Q: What does PBE0 give for the vacancy-titanium pair (VO–TiHf) in monoclinic hafnium oxide?
A: The binding energy (Ti(Hf) (q = 0) + V(O) (q = +2) -> (Ti(Hf)-V(O)) (q = +2), positive means attraction) is 0.51 eV, the binding energy (Ti(Hf) (q = 0) + V(O) (q = +1) -> (Ti(Hf)-V(O)) (q = +1), positive means attraction) is 1.06 eV, the binding energy (Ti(Hf) (q = -1) + V(O) (q = +1) -> (Ti(Hf)-V(O)) (q = 0), positive means attraction) is 0.63 eV, the binding energy (Ti(Hf) (q = -1) + V(O) (q = 0) -> (Ti(Hf)-V(O)) (q = -1), positive means attraction) is 0.17 eV and the binding energy (Ti(Hf) (q = -2) + V(O) (q = 0) -> (Ti(Hf)-V(O)) (q = -2), positive means attraction) is 0.28 eV.

Task: estimate the r2SCAN with HSE06 band edges result for aluminum incorporated on the tin sublattice (AlSn) in Mg₂SnSiP₄ (I-4) (at the allowed chemical potentials that minimize its formation energy) (remark: further charges may be stable).
Answer: E_form at the VBM (q = +1) 1.66 eV, E_form at the VBM (q = 0) 1.43 eV and E_form at the VBM (q = -1) 1.70 eV

Task: estimate the r2SCAN+rVV10 with HSE06 band edges result for La on Hg's site in CuHg2AlSe4 (I-4) (site 2c at 0 0.5 0.25).
Answer: donor level (1+/0) above Ev 0.87 eV and donor level (1+/0) below Ec 0.00 eV

Q: What does r2SCAN+U give for the (110) CsMnF₄ surface (P4/n) (terminated by F over F and CsMn, from the bulk band edges)?
A: The ionization potential (IP) is 6.4 eV.

Task: estimate the r2SCAN meta-GGA result for the (11-20) NaSr₃NbO₆ surface (R-3c) (terminated by 2 Sr over 2 O).
Answer: specific surface energy 1.0 J m⁻²

Task: estimate the r2SCAN with HSE06 band edges result for a silicon-on-zirconium antisite defect (SiZr) in scheelite-type zirconium silicate.
Answer: no. of unpaired e⁻ (charge +3) 1, no. of unpaired e⁻ (charge +2) 0.00, no. of unpaired e⁻ (charge 0) 0.00, no. of unpaired e⁻ (charge -1) 1 and no. of unpaired e⁻ (charge -2) 0.00

Task: estimate the r2SCAN+rVV10 result for europium oxybromide (P4/nmm).
Answer: average volume per atom 20 Å3/atom
In experiments on EuOBr (P4/nmm), the volume is 20.57 Å³/atom (diffraction).

Task: estimate the HSE06 hybrid DFT result for potassium incorporated on the barium sublattice (KBa) in γ-Ba₄Ta₂O₉ (P6₃/m) (Wyckoff 4f, x = 1/3, y = 2/3, z = 0.13).
Answer: transition level (1+/1−) above Ev 1.05 eV and transition level (1+/1−) below Ec 4.54 eV

Q: What does r2SCAN meta-GGA give for the neutral zirconium vacancy (VZr) in zirconia (P4₂/nmc) (Zr-rich limit)?
A: The defect formation energy without geometry optimisation is 18.25 eV and the change in total magnetic moment is 2 Bohr magnetons.

Q: What does r2SCAN+rVV10 with HSE06 band edges give for interstitial H in AgCuCdGeSe4 (I-4) (in the growth that favours it most)?
A: The E_form at the VBM (q = +1) is 0.98 eV, the E_form at the VBM (q = 0) is 1.79 eV and the E_form at the VBM (q = -1) is 2.69 eV.

Q: What does r2SCAN meta-GGA give for the (010) surface of Ni3Sb (Pmmn) (ending in half a plane of Ni over NiSb)?
A: The mean of the two principal surface stresses (tension positive) is 2.0 N/m.

Task: estimate the r2SCAN with HSE06 band edges result for phosphorus incorporated on the nitrogen sublattice (PN) in barium nitride hydride (R-3m).
Answer: no. of unpaired e⁻ (charge +3) 1, no. of unpaired e⁻ (charge +2) 0.00 and no. of unpaired e⁻ (charge 0) 0.00

Q: What does r2SCAN+U give for the (100) α-nickel orthosilicate surface (terminated by Ni over 2 O)?
A: The vertical relaxation of surface nickel (negative towards the centre of the slab) is -0.38 Å.

Q: What does r2SCAN meta-GGA give for Ba₃LaIr₂O₉ (C2/c)?
A: The DOS at the Fermi level (SOC included) is 0.33 per eV per atom.

Task: estimate the r2SCAN+rVV10 result for the (30-1) surface of HgCdSe2 (Cm) (ending in half a plane of HgCdSe2 over HgCdSe2).
Answer: average surface energy 0.43 J m⁻², energy of occupied surface states above the valence band maximum 0.31 eV and mean tensile surface stress averaged over in-plane directions 0.1 N/m

Q: What does r2SCAN meta-GGA give for the (0001) ThRhSn surface (P-62m) (terminated by Th₃Rh over Rh₂Sn₃)?
A: The E_vac − EF is 3.3 eV.